Simulation summary

Formula & Symmetry & System & measured & Method & Result \\
\hline
AlIn2CuNi11Te2 & I4mm, #107 & - & - & r2SCAN, for its lowest face & E_surf 0.19 J/m2; workfunction ϕ 4.27 eV \\
Zr4BN2 & Cmcm, #63 & - & - & r2SCAN & heat of formation -1.34 eV per atom \\
Zr3C2Sb2 & R-3m, #166 & - & - & r2SCAN & heat of formation -0.81 eV per atom \\
Hf2Ti6N7 & Fm-3m & - & - & r2SCAN & mean atomic volume 10.8 Å³ per atom \\
Rh3MgGe2 & Pnma, #62 & - & - & r2SCAN & ρ_calc 8.83 g/cm^3; energy above the convex hull of competing phases 34 meV atom⁻¹; E_coh per atom 4.88 eV per atom; DOS at the Fermi level 0.34 per eV per atom \\
Pt4Mn & P2/m, #10 & - & - & r2SCAN & ρ_calc 18.38 g/cm^3; energy above the convex hull of competing phases 50 meV atom⁻¹; E_coh per atom 5.56 eV per atom; DOS at the Fermi level 0.94 per eV per atom \\
Mn(SCN)2 & C2/m & - & band gap = 4.2 eV (powder, diffuse reflectance) & HSE06 & computed bandgap energy 3.70 eV \\
α-WB & I41/amd & - & WB (β, orthorhombic Bf CrB-type, Cmcm): Young's modulus = 608 GPa & r2SCAN & G 221 GPa; elastic modulus (E) 551 GPa \\
MgSc4Sb4Te & Immm, #71 & - & - & r2SCAN+rVV10 & total magnetic moment per atom 0.00 μ_B/atom \\
Ti3MnCu2Se8 & R-3m, #166 & (0001)-oriented surface & - & RPBE & adsorption energy of atomic nitrogen at the GGA-RPBE level 0.70 eV \\
Ga3Cu2AgO6 & P63/mmc, #194 & - & - & HSE06 & heat of formation -1.38 eV per atom \\
YCuSeS & P3m1 & - & - & r2SCAN & hydrogenic donor ionization energy ED 102.9 meV; donor Bohr radius 4.9 Å; static dielectric constant for point-charge screening 14.2 \\
Pd9Ac8Se12 & I-42d, #122 & - & - & r2SCAN & total magnetic moment per atom 0.00 μ_B/atom \\
α-MnS & Fm-3m & - & - & HSE06 & computed min. direct gap 3.46 eV \\
Al3LiNaSbTe4 & P1, #1 & - & - & r2SCAN+rVV10 & total magnetic moment per atom 0.00 μ_B/atom \\
V3Tl2HS6 & P63/mcm, #193 & - & - & r2SCAN+rVV10 & heat of formation -0.84 eV per atom \\
BiKTe2 & Fd-3m, #227 & - & - & r2SCAN & G 17 GPa; elastic modulus (E) 44 GPa \\
Zr4C3As & P63/mmc & (10-12) surface & - & r2SCAN & surface formation energy 2.17 J/m2 \\
ZnCo2W & Fm-3m, #225 & (211)-oriented surface & - & r2SCAN & work function 4.42 eV \\
Bi2Se2S & Pnma & - & - & r2SCAN+rVV10 & mean atomic volume 27.5 Å³ per atom \\
PtSbI & P-1 & ion: I, by: vacancy, directions: 1 & - & r2SCAN+rVV10 (on a learned potential's structures, which DFT didn't relax again where its forces were small, with any size correction from that potential's own relaxations) & migration energy for vacancy-mediated I diffusion along the most favorable pathway 0.77 eV \\
Nb5Hf2AlSc3MnO24 & P-1, #2 & (010)-oriented surface, on: anion & - & r2SCAN & energy of adsorption Ead of H bound to an anion -0.32 eV \\
Zn4Mg4P12ON24 & Cm, #8 & - & - & derived from HSE06, and from the study of self-trapping (r2SCAN+rVV10, with the carrier's self-interaction removed), with any spin-orbit correction & computed separation of the self-trapped hole level from the CBM (any SOC correction included in the gap) 2.18 eV \\
Rh2(SO4)3 (rhodium(III) sulfate) & R-3, #148 & - & - & r2SCAN+rVV10 & mean atomic volume 12.2 Å³ per atom \\